DFT results

Calculations on C₆H₉N₅O₄ in P1̄ with r²SCAN+rVV10 yield an elastic constant C45 of 1.4 GPa, an elastic constant C46 of -1.3 GPa and an elastic constant C56 of -5.3 GPa.
Calculations on Al₃Co₄Ti₂ in P3̄m1 with r²SCAN yield a magnetization of 0.42 T and a P(EF) of 9 %.
Calculations on C16H24CaN6O10S4 in P-1 with r²SCAN+rVV10 yield an electron occupation of the 2p subshell per carbon atom of 2.8, a barycentre of the filled part of the C 2p band referenced to the valence band edge Ev of -5.00 eV, an electron occupation of the 2p subshell per oxygen atom of 5.0, a barycentre of the filled part of the O 2p band referenced to the valence band edge Ev of -3.99 eV, an electron occupation of the 2p subshell per nitrogen atom of 3.6 and a barycentre of the filled part of the N 2p band referenced to the valence band edge Ev of -5.61 eV.
With r²SCAN, we obtain for Fe3Al in P4/mmm a volume scaling exponent of the magnetic moment of 0.68 and a hydrostatic bulk modulus of 151 GPa. When Fe3Al (Fm-3m) is measured, the bulk modulus is 147 GPa (sound velocities).
With r²SCAN, we obtain for Pt3Cu2Al in Cmmm (remark: metallic, and in good metals electrons carry most of the heat) a Pugh ratio (K/G) of 2.92, a longitudinal sound velocity vL of 4.54 km/s, a shear sound velocity of 2.20 km/s, a Debye velocity of 2.47 km/s, a Debye temperature of 308 K and a lower limit of lattice thermal conductivity of 0.87 W m-1 K-1.
Calculations on TaRb₃Te₄ in I4̄3m with r²SCAN+rVV10 yield an electron occupation of the 5p subshell per tellurium atom of 4.8 and a barycentre of the filled part of the Te 5p band referenced to the valence band edge Ev of -1.33 eV.
Calculations on RbSmC₂O₆ in C2/c with r²SCAN yield an average Bader volume per Rb atom of 25.1 Å3, an average Bader volume per Sm atom of 15.1 Å3, an average Bader volume per C atom of 3.2 Å3 and an average Bader volume per O atom of 15.7 Å3.
Calculations on C₁₆H₁₂FNO₃ in P1̄ with r²SCAN+rVV10 shifted to the HSE06 gap yield a long-wavelength limit of the optical refractive index n∞ of 1.78, an optical permittivity ε_opt of 3.16, an index of refraction n for 589 nm light of 1.83, a long-wavelength Δn of 0.218, a 589 nm birefringence of 0.249 and a νd of 20.